Simulation summary

crystal & symmetry & case & method & result & experiment \\
\hline
KScV$_3$O$_5$ & Pm, #6 & - & HSE & theoretical lowest direct bandgap 2.63 eV; density ρ 4.62 g/cm^3 & - \\
SiH3I & Cmc21 & - & HSE & theoretical lowest direct bandgap 5.23 eV & - \\
BaSiF6 & R-3m & - & r²SCAN0 & theoretical lowest direct bandgap 11.67 eV; density ρ 4.50 g/cm^3; energy above the convex hull of competing phases -173 meV per atom & density 4.29 g/cm³ (294 K) \\
LiCaC$_2$N & Cm, #8 & spin-restricted & r²SCAN & theoretical lowest direct bandgap 2.82 eV & - \\
hexagonal Eu(OH)$_3$ & - & - & r²SCAN & theoretical lowest direct bandgap 0.44 eV & - \\
Ba$_2$SrY$_4$O$_9$ & R3, #146 & - & BEEF-vdW & theoretical lowest direct bandgap 3.84 eV & - \\
Sr$_3$WN$_4$ & P$\bar{4}$2$_1$c, #114 & - & GGA-PBE & theoretical lowest direct bandgap 2.35 eV & - \\
EuOCl & R$\bar{3}$m, #166 & - & r²SCAN & theoretical lowest direct bandgap 0.27 eV & - \\
Sr$_2$Lu$_6$O$_{11}$ & P1, #1 & - & HSE & theoretical lowest direct bandgap 5.29 eV; density ρ 8.88 g/cm^3; energy above the convex hull of competing phases 49 meV per atom & - \\
NbVF$_6$ & R$\bar{3}$, #148 & - & HSE & theoretical lowest direct bandgap 1.54 eV & - \\
Bi$_2$O$_2$S & Pnnm, #58 & - & HSE & theoretical lowest direct bandgap 1.94 eV & - \\
KMnFeAs$_2$ & I$\bar{4}$m2, #119 & - & HSE & theoretical lowest direct bandgap 1.16 eV & - \\
Li$_4$BiSe$_2$Br$_3$ & R$\bar{3}$m, #166 & - & HSE & theoretical lowest direct bandgap 2.55 eV & - \\
BaAc$_2$S$_4$ & I$\bar{4}$2d, #122 & - & HSE & theoretical lowest direct bandgap 3.37 eV & - \\
BeP$_2$O$_6$ & C2, #5 & - & PBE0 & theoretical lowest direct bandgap 9.18 eV; density ρ 2.72 g/cm^3 & - \\
shortite Na$_2$Ca$_2$(CO$_3$)$_3$ & - & - & HSE & theoretical lowest direct bandgap 6.57 eV; density ρ 2.60 g/cm^3; energy above the convex hull of competing phases -5 meV per atom & optical gap 6.05 eV (powder, UV cutoff edge in diffuse reflectance), density 2.6 g/cm³ (shortite, microbalance) \\
ThNF & P4/nmm, #129 & - & HSE & theoretical lowest direct bandgap 4.32 eV & ThNF (R-3m): band gap 3.0 eV (approximate experimental value) \\
KPbCl5 & I4mm & - & HSE & theoretical lowest direct bandgap 2.41 eV & - \\
SrSiP2 & I-42d & - & r²SCANh & theoretical lowest direct bandgap 2.00 eV; density ρ 3.21 g/cm^3; energy above the convex hull of competing phases 17 meV per atom & - \\
SnP2Se2S4 & P1 & - & HSE & theoretical lowest direct bandgap 1.84 eV & - \\
Cs$_2$TiTe$_3$ & Cmcm, #63 & - & GGA-PBE & theoretical lowest direct bandgap 1.35 eV & - \\
SnBrCl & Pnma & - & HSE & theoretical lowest direct bandgap 3.40 eV & - \\
LiSc(SO$_4$)$_2$ & P4$_2$/m, #84 & - & r²SCAN & theoretical lowest direct bandgap 5.01 eV & - \\
Ni$_5$V$_2$O$_8$F$_4$ & P$\bar{1}$, #2 & - & HSE & theoretical lowest direct bandgap 4.18 eV & - \\
TlAuSe & Cmcm, #63 & - & HSE & theoretical lowest direct bandgap 1.03 eV & - \\
Hg$_3$Te$_2$Br$_2$ & I2$_1$3, #199 & - & HSE & theoretical lowest direct bandgap 2.66 eV & band gap 2.7 eV (cubic) \\
AuI$_2$Br & P2$_1$/c, #14 & - & HSE & theoretical lowest direct bandgap 1.40 eV & - \\
Pa$_3$O$_5$Cl$_5$ & Amm2, #38 & - & r²SCAN+rVV10 & theoretical lowest direct bandgap 2.78 eV & - \\
Ba2AuN & R-3m, #166 & - & HSE & theoretical lowest direct bandgap 1.10 eV & - \\
La$_3$SbSe$_3$ & R3c, #161 & - & HSE & theoretical lowest direct bandgap 1.01 eV & - \\
NbNF2 & P4mm & - & HSE & theoretical lowest direct bandgap 2.62 eV; density ρ 3.53 g/cm^3; energy above the convex hull of competing phases 252 meV per atom & - \\
RbTlO & C2/m, #12 & - & GGA-PBE & theoretical lowest direct bandgap 1.55 eV & - \\